With mBJ, we obtain for Ge₂N₂O (Cmc2₁, #36) a hole effective mass (harmonic mean over directions) of 1.737 mₑ.

Calculations on Sr₂TiSnO₆ (Fm-3m, #225) (pressurized to 1.5 GPa) with HSE06 yield a theoretical VBM–CBM gap of 4.76 eV.

Calculations on Li2Be2GeS (P4mm) with PBE (remark: without LO-TO splitting) yield a highest-frequency Γ mode without LO–TO splitting of 525 cm-1.

Calculations on In₂GaAlP₄ (R3m, #160) with PET-MAD-S 1.6+D3(BJ) (machine-learned potential) yield a mean atomic volume of 22.7 A^3/atom.

Calculations on Hf₂ZrVO₈ (Cmmm, #65) with r²SCAN yield a maximum first-shell bond length around zirconium of 2.114 Å.

With r²SCAN, we obtain for GaAl4Sb5 (Imm2) (+1.5% biaxial strain in the (100) plane, other dimensions held) a theoretical VBM–CBM gap of 1.19 eV. Experimentally, Al0.8Ga0.2Sb (alloy, F-43m) has a band gap of 1.49 eV (300 K, cast ingot, p-type 8.6e17 to 2.8e18 cm-3, optical).

Calculations on Mg₂CdZnO₄ (P4mm, #99) (uniaxial strain ∥ [110]: -0.8%) with MACE-MPA-0 (machine-learned potential) (remark: without LO-TO splitting) yield a highest-frequency Γ mode without LO–TO splitting of 530 cm-1.

With PBE, we obtain for HfZrVN3 (Imm2) (remark: doubtful: it includes the strain energy of another functional's geometry) a ΔHf of -1.44 eV/atom.

With PBE, we obtain for VZn3 (Pm-3m) (-1.5% biaxial strain in the (001) plane) a density of 7.455 g/cm3, a mean distance to the closest neighbouring atom of 2.664 Å, a shortest center-to-vertex distance in the V coordination polyhedron of 2.664 Å, a maximum first-shell bond length around vanadium of 2.703 Å and an out-of-plane strain normal to (001) of 1.426 %.

Calculations on 4H-Ge (P63/mmc) (+1.5% biaxial strain in the (0001) plane) with PBEsol yield a mean atomic volume of 23.3 A^3/atom. Experiment gives unstrained Ge (Fd-3m) a volume of 22.63 Å³/atom (diffraction).

Calculations on SnMgO2 (P4mm) with rVV10 yield a density of 4.010 g/cm3, a mean distance to the closest neighbouring atom of 2.071 Å, an a of 3.900 Å, a c-axis length of 4.765 Å and a mean distance between the magnesium site and the 4 closest atoms of 2.013 Å.

Calculations on hcp Co (+1.6% equibiaxial strain in (0001)) with PBE yield an out-of-plane strain normal to (0001) of -0.841 %.